Simulation summary

DFT (PBE) run on cubic SrVO3 in Pm-3m, no spin finished: cell volume per atom = 11.5 Å³/atom; vs experiment: SrVO3 (Pm-3m): volume 11.35 Å³/atom (diffraction)
MACE-MPA-0 (machine-learned potential) run on monoclinic CoPdNi2Si8 in Cm, #8 finished: bulk modulus K = 159 GPa
PBE+D3(BJ) run on trigonal Pt3Se4Te2 in P-3m1, #164, under biaxial strain of +1.5% in the (0001) plane, other dimensions fixed finished: ΔE vs. the undeformed cell = 6.736 meV/atom, mean in-plane stress σ∥ (positive = tensile) = 3.335 GPa
HSE06@PBE run on orthorhombic BaSrCa2Sn2 in Pmn21, #31 (remark: doubtful: the step to a band edge, which was taken from another method's bands, may not hold here) finished: calculated energy band gap = 0.52 eV
DFT-LDA run on Se5Te in C2, +3% biaxial strain in the (010) plane, other dimensions held finished: ΔE vs. the undeformed cell = 13.90 meV/atom, mean in-plane stress σ∥ (positive = tensile) = 2.775 GPa
DFT (PBE) run on hexagonal ordered Ta0.5Nb0.5Co3 in P-6m2, #187, (0001) plane strained biaxially by +2.4% finished: DOS near EF (about ±0.2 eV) = 1.027 states/eV per atom
r2SCAN+rVV10 run on orthorhombic YPb2TaO6 in Amm2, #38 finished: electron effective mass = 0.42 m_e
r2SCAN meta-GGA run on tetragonal CsKMgSe2 in P-4m2, #115 finished: C33 = 47.85 GPa, C44 = 6.58 GPa, Hill-averaged Poisson ratio = 0.351, longitudinal sound velocity vl (polycrystalline) = 3.303 km/s, transverse sound velocity vt of the polycrystalline aggregate = 1.583 km/s, Debye temperature ΘD from the average sound velocity = 163.2 K
DFT (PBEsol) run on rutile vanadium dioxide in P42/mnm, #136 finished: total magnetic moment per atom = 0.33 μB/atom
GFN1-xTB (tight binding) run on trigonal Sn3GeSi2 in P3m1, #156, (10-10) plane strained biaxially by +1% finished: ΔE vs. the undeformed cell = 1.683 meV/atom, mean in-plane stress σ∥ (positive = tensile) = 0.972 GPa
r2SCAN+rVV10 run on triclinic ordered Sn0.5Ge0.5S in P1, #1 (remark: doubtful: it includes the strain energy of another functional's geometry) finished: total energy with respect to the Pmn21-ordered phase = -4.186 meV/atom
GFN1-xTB (tight binding) run on monoclinic WTi2SnS8 in C2/m, #12, under uniaxial strain of +1% in the [001] direction finished: cell volume per atom = 18.7 Å³/atom
revPBE run on orthorhombic Tl6SiGeF14 in Cmmm, #65, under 6 GPa finished: electron effective mass = 0.47 m_e
DFT (PBE) run on V3Ge in Pm-3m finished: calculated energy band gap = 0.00 eV; vs experiment: V3Ge (Pm-3n): band gap 0 eV (a metal, no gap)
PBE+U run on tetragonal GdFe4B4 in P42/n, #86 finished: lattice constant a = 6.984 angstrom, c = 3.812 angstrom
PET-OMat-S (machine-learned potential) run on A15 Mo3Ge in Pm-3n finished: longitudinal sound velocity vl (polycrystalline) = 6.191 km/s, transverse sound velocity vt of the polycrystalline aggregate = 3.384 km/s, Debye temperature ΘD from the average sound velocity = 453.5 K; vs experiment: Debye temperature 510 K (polycrystal, calorimetric, low-temperature specific heat)